DFT results

At the DFT (PBEsol) level, a sheet of Bi3SbTe6 (+1.5% biaxial strain in its plane) shows a calculated smallest direct gap of 1.078 eV.

At the DFT (PBEsol) level, anatase-type ZrO2 (uniaxial [001] strain of -1%) shows a calculated smallest direct gap of 4.063 eV. As measured, unstrained ZrO2 (monoclinic, P21/c) has a smallest direct gap of 5.3 eV (electron energy loss spectroscopy).

At the rev-vdW-DF2 level, Sn2Si6C5Ge3 [P3m1] shows a lattice constant a of 3.289 Å, a lattice constant c of 26.34 Å, a density of 4.602 g/cm³, a mean distance to the nearest neighbour of 2.065 Å, a shortest distance from Si to its first shell of neighbours of 1.901 Å and a longest distance from Si to its first shell of neighbours of 2.436 Å.

At the PBE+D3(BJ) level, Zn3Cs2N2Se [P6/mmm] shows an electron effective mass of 0.22 electron masses.

At the r2SCAN meta-GGA level, CdTe (-0.75% (001) biaxial strain) shows a lowest optical phonon at the zone centre (negative if imaginary) of 137.8 cm⁻¹.

According to PET-OMat-S (machine-learned potential), MnLiF3 [R-3] (-0.5% (11-20) biaxial strain) has an energy relative to the unstrained cell of 0.167 meV/atom and a mean in-plane stress, positive in tension of -0.429 GPa.

According to r2SCAN meta-GGA, Ti2CuAl [Cmmm] (+1.2% uniaxial strain along [100]) has a longest distance from Ti to its first shell of neighbours of 2.884 Å and a mean transverse strain of -0.364 %.

At the r2SCAN meta-GGA level, TaLi5O5 [C2/m] (remark: doubtful) shows a hole mass (harmonic mean over directions) of 1.802 m_e.

According to DFT (PBEsol), VTi2Hf2N5 [C2/m] (+2% (001) biaxial strain) has a density of states within about 0.2 eV of the Fermi level of 0.401 states/eV per atom, an energy relative to the unstrained cell of 14.33 meV/atom and a mean in-plane stress, positive in tension of 11.22 GPa.

According to rSCAN, ZrSi3C2Ge2 [P3m1] has a calculated band gap of 0.00 eV.

According to PET-OMAD-S (machine-learned potential), SnGe [P63/mmc] has an elastic Debye temperature of 180.1 K.

At the DFT (PBE) level, Co4GeSi3 [R3] (+0.5% (0001) biaxial strain) shows a volume of 11.4 Å³ per atom.

According to SevenNet-l3i5 (machine-learned potential), NbLiO2 [P-6m2] has an energy relative to the P63/mmc order of 486.4 meV/atom.

At the DFT (PBE) level, V2HfGeSi [Pbcm] shows a magnetic moment of 0.00 μB per atom.

According to DFT (PBEsol), a 2D slab of MoSe2 (+1% uniaxial strain along the shortest lattice vector) has a calculated band gap of 1.54 eV.

At the LAK level, TiNiSb [F-43m] shows a volume of 17.9 Å³ per atom. When it is measured, the volume is 16.92 Å³/atom (diffraction).

At the SevenNet-l3i5+D3(BJ) (machine-learned potential) level, rutile SnO2 (uniaxial [001] strain of -2%) shows a lowest optical phonon at the zone centre (negative if imaginary) of 94.77 cm⁻¹.

At the PET-OMat-S (machine-learned potential) level, WNb [Cmmm] (at 9 GPa) shows a lowest optical phonon at the zone centre (negative if imaginary) of 159.3 cm⁻¹.

According to MACE-MPA-0+D3(BJ) (machine-learned potential), GaIn5N6 [P3m1] has a volume of 15.1 Å³ per atom.

According to r2SCAN meta-GGA, MoTiN2 [P4/mmm] has an elastic constant C13 of 164.9 GPa, an elastic constant C33 of 602.9 GPa, an elastic constant C44 of 103.5 GPa, a Poisson's ratio (Hill average) of 0.329, a longitudinal speed of sound in a polycrystal of 8.213 km/s and a transverse speed of sound in a polycrystal of 4.149 km/s.

At the HSE06 hybrid DFT level, ZrNI [R-3m] (-1.5% biaxial strain in the (0001) plane) shows a calculated smallest direct gap of 2.638 eV.

At the PET-OMAD-S (machine-learned potential) level, Se [C2/m] (at 1 GPa) (remark: doubtful: it includes the strain energy of another functional's geometry) shows an enthalpy relative to the P3221 structure of 80.02 meV/atom.

At the r2SCAN meta-GGA level, NbYO4 [P21] shows a calculated smallest direct gap of 3.487 eV. Experimentally, NbYO4 (monoclinic fergusonite, C2/c) has a band gap of 4.56 eV (powder, 300 K, diffuse reflectance).

According to PET-OMat-S (machine-learned potential), V3ZrN4 [Cmmm] (remark: not the ground state) has a bulk modulus of 266 GPa.